Calculated properties

| compound | symmetry | method | atomic volume [A^3/atom] | experiment |
|---|---|---|---|---|
| TaBiBa2O6 | P4/mmm, #123 | MACE-MPA-0 (machine-learned potential) | 16.4 | - |
| 4H-GaSe | - | MACE-MPA-0+D3(BJ) (machine-learned potential) | 24.7 | volume = 24.41 Å³/atom (diffraction) |
| WSe3 | Pm-3m, #221 | DFT (PBEsol) | 29.2 | - |
| BiSb | R3m, #160 | PET-OMat-S (machine-learned potential) | 34.3 | - |